First-principles data

| crystal | space group | system | method | remark | result | measured |
|---|---|---|---|---|---|---|
| Ba2S3 | No. 109 | +4.5% uniaxial strain along [001] | GGA-PBEsol | - | static k value 15.2 | - |
| GaAl4BN6 | No. 156 | - | HSE06@PBE | - | calculated direct band gap 4.811 eV | - |
| PbO (lead(II) oxide) | - | ultrathin sheet | GGA-PBE | - | EA 2.02 eV | - |
| Ir2Pd | No. 139 | -2% uniaxial strain along [001] | GGA-PBE | - | lattice constant a 2.773 Å; c-axis lattice parameter 11.46 Å; density ρ 18.50 g/cm^3; average nearest-neighbor distance 2.693 Å; minimum first-shell coordination distance d_min of Ir 2.652 Å; longest Ir–neighbour distance in the first coordination sphere 2.780 Å | - |
| In2SeS | P-3m1 | - | PET-MAD-S 1.6+D3(BJ) (machine-learned potential) | - | isotropic shear modulus μ (Hill approximation) 16.20 GPa; modulus of elasticity (Hill average) 41.53 GPa; c11 73.82 GPa; c12 26.88 GPa; c13 13.87 GPa; c33 43.17 GPa | - |
| willemite-II Si3N4 | I-43d | +1.12% shear strain between [001] and [110] | GGA-PBE | doubtful | mh* (harmonic average over directions) 1.324 m₀ | - |
| Hf3SnO8 | No. 65 | - | SevenNet-l3i5 (machine-learned potential) | - | atomic volume 11.0 Å^3/atom | - |
| 33R-silicon carbide | No. 160 | -3% uniaxial strain along [1-100] | mBJ | - | calculated direct band gap 4.035 eV | unstrained SiC (3C, F-43m): smallest direct gap 5.8 eV (X5v-X1c critical point transition, assigned with band calculation, reflectivity) |
| Fe (iron) | No. 225 | - | GGA-PBE | doubtful | c44 250.8 GPa; Poisson's ratio νH in the Hill approximation 0.243; longitudinal sound velocity vl (polycrystalline) 7.612 km/s; speed of sound (shear waves, polycrystal) 4.434 km/s; Debye temperature (elastic) 673.9 K | Fe (Im-3m): Poisson's ratio 0.279 (polycrystal), longitudinal speed of sound 6 km/s (298 K, isotropic average from elastic moduli), transverse speed of sound 3224 m/s (293 K, soft iron); Fe (α, Im-3m): Debye temperature 470 K (bulk) |
| BaSrZr2O6 | No. 63 | -0.8% biaxial strain in the (001) plane | GGA-PBE | doubtful | mh* (harmonic average over directions) 2.163 m₀ | - |
| GaAlN2 | P3m1 | P3m1 order with 17% unlike pairs | PET-MAD-S 1.6 (machine-learned potential) | - | energy difference ΔE with respect to the P3m1 arrangement having 33% dissimilar-atom pairs 0.434 meV/atom | - |
| Ga2AlN3 | No. 156 | P3m1 order with 33% unlike pairs | HSEsol | - | calculated direct band gap 3.735 eV | Ga2AlN3 (alloy, P63mc): band gap 4.09 eV (film, photoluminescence peak) |
| SrNbO3 | No. 127 | +0.8% uniaxial strain along [001] | DFT-LDA | - | lattice constant a 5.590 Å; c-axis lattice parameter 4.043 Å; density ρ 6.008 g/cm^3; average nearest-neighbor distance 2.129 Å; minimum first-shell coordination distance d_min of Nb 1.999 Å; longest Nb–neighbour distance in the first coordination sphere 2.021 Å | - |
| CsMgBi | P4/nmm | - | r2SCAN meta-GGA | - | bulk modulus K 17 GPa | - |
| SiO2 (silica) | No. 20 | +2% biaxial strain in the (001) plane | HSE06@PBE | - | calculated band-gap energy 7.42 eV | unstrained SiO2 (phase not stated): band gap 9.0 eV (indirect) |
| CrO3 | Ama2 | - | DFT-LDA | - | atomic volume 12.9 Å^3/atom | volume 14.71 Å³/atom (diffraction) |
| Li2NdMnCu | No. 129 | - | GGA-PBE | - | lattice constant a 3.898 Å; c-axis lattice parameter 12.49 Å | - |
| YCl3 (yttrium chloride) | - | ultrathin sheet, on the lattice of InCl3 | rSCAN | - | valence band maximum below the vacuum level 8.67 eV | - |
| Co3Pt2Ni3 | No. 6 | +3% uniaxial strain along [010] | SevenNet-0 (machine-learned potential) | - | atomic volume 12.5 Å^3/atom | - |
| Cd2HgS3 | No. 119 | -2% biaxial strain in the (001) plane | PET-OMat-S+D3(BJ) (machine-learned potential) | without LO-TO splitting | maximum zone-center phonon frequency (no LO-TO splitting) 289 cm-1 | - |
| AgAu2 | Immm | -4.5% biaxial strain in the (001) plane, other dimensions held | GGA-PBEsol | - | DOS within ~0.2 eV of EF 0.262 states/eV per atom; mean carrier speed at the Fermi energy 12.14 10⁵ m/s; strain energy 88.23 meV/atom; mean biaxial stress (tension positive) -21.13 GPa | - |
| TaSi2C2Sn | No. 156 | - | rVV10 | - | formation enthalpy 0.23 eV/atom | - |
| Ga2NP | P-6m2 | - | r2SCAN+D3(BJ) | - | formation enthalpy 0.32 eV/atom | - |
| MgSnN2 (magnesium tin nitride) | No. 122 | - | GGA-PBE | - | electron effective mass 0.13 m₀ | - |